DFT results

Crystal, Space group, Functional, Volume [Å³ per atom], measured
pyrochlore Y2Ge2O7, "Fd-3m, #227", LDA, 10.8, "Y2Ge2O7 (P43212): volume = 13.01 Å³/atom (295 K, diffraction)"
BaO2, "Pnma, #62", r2SCAN, 16.7, BaO2 (I4/mmm): volume = 16.33 Å³/atom (diffraction)
wurtzite MgS, P63mc, r2SCAN, 22.7, MgS (Fm-3m): volume = 17.61 Å³/atom (diffraction)
MgPd2Zn, Fm-3m, r2SCAN, 14.7, -